DFT results

orthorhombic B5NPAs3 (space group Imm2) / GFN1-xTB (tight binding) / volume: 11 Å³ per atom
monoclinic HfVPtS6 (space group Cm) / rVV10 / lowest optical phonon at the zone centre (negative if imaginary): 57.48 cm⁻¹
Hf3PtSe8 (space group P1), -3% biaxial strain in the (001) plane, other dimensions held / HSE06+D3 / calculated smallest direct gap: 0.980 eV / energy relative to the unstrained cell: 12.01 meV/atom / mean in-plane stress, positive in tension: -2.773 GPa
trigonal PdAuAg2 (space group P-3m1) / LDA / density of states within about 0.2 eV of the Fermi level: 0.329 states/eV per atom / mean Fermi velocity: 6.964 10⁵ m/s
tetragonal Bi3S3O2 (space group I4/mmm), at 4 GPa / HSE06+D3 / lattice constant a: 3.874 Å / lattice constant c: 41.34 Å / density: 8.082 g/cm³ / mean distance to the nearest neighbour: 2.370 Å / shortest distance from O to its first shell of neighbours: 2.310 Å / longest distance from O to its first shell of neighbours: 2.310 Å [experiment: Bi3S3O2 (I4/mmm) at ambient pressure: a = 3.967, c = 41.285 Å (diffraction)]
Ag2Cu4Pt (space group Imm2), +1.2% uniaxial strain along [100] / EAM (force field) (remark: doubtful: it relaxed to a cell whose proportions differ from the given one's by over 8%) / volume: 14 Å³ per atom
La2MnAlSe6 (space group Fm-3m) / PBEsol / energy of formation: -1.1 eV per atom
RbTiBr3 (space group P63/mmc), -0.8% biaxial strain in the (11-20) plane / r2SCAN (remark: doubtful) / spin polarisation near the Fermi level: 79.84 %